First-principles data

When Sc2NiAl (Pmm2) is calculated with r2SCAN, the average volume per atom is 18 Å³ per atom.

When ZnAt2 (C2/c) is calculated with HSE06+D3, the average volume per atom is 43 Å³ per atom.

When SiO₂ (#182) (+1.6% uniaxial strain along [0001]) is calculated with SCAN+rVV10, the average volume per atom is 16 Å³ per atom. In experiments on unstrained SiO2 (P3221), the volume is 12.56 Å³/atom (298 K, diffraction).

We ran HSE06 on ZnCd₃Zr₄Bi₄ (#107) and found that its average volume per atom is 25 Å³ per atom.

When ScInAlN₃ (#156) is calculated with PBEsol, the average volume per atom is 11 Å³ per atom.

We ran PET-OMAD-S (machine-learned potential) on AgInSn (#166) and found that its average volume per atom is 24 Å³ per atom.

When Zr6Al3CN2 (C2/m) is calculated with PET-OMAD-S (machine-learned potential), the average volume per atom is 16 Å³ per atom.

When Rb₂KAu₃Bi₂ (#166) (at 1 GPa) is calculated with r2SCAN, the average volume per atom is 32 Å³ per atom.

When CdHg₄S₂Se₃ (#160) is calculated with r2SCAN, the average volume per atom is 28 Å³ per atom.

We ran r2SCAN+rVV10 on Ti₂Si₃ (#194) and found that its average volume per atom is 16 Å³ per atom.

We ran HSE06 on rhombohedral Sb (-1% biaxial strain in the (11-20) plane) and found that its average volume per atom is 31 Å³ per atom. In experiments on unstrained Sb (R-3m), the volume is 30.20 Å³/atom (diffraction).

When ScZn₂ (#65) is calculated with BEEF-vdW, the average volume per atom is 18 Å³ per atom.

When ZnCdAt₄ (#10) is calculated with r2SCAN+D3(BJ), the average volume per atom is 37 Å³ per atom.

When Sr3Ti2ZrO9 (P-3m1) (-1.2% biaxial strain in the (0001) plane) is calculated with r2SCAN, the average volume per atom is 12 Å³ per atom.

We ran r2SCAN+rVV10 on Sn₂Se₃ (#164) and found that its average volume per atom is 26 Å³ per atom.

We ran r2SCAN on MgGa2Se4 (P-42m) and found that its average volume per atom is 25 Å³ per atom.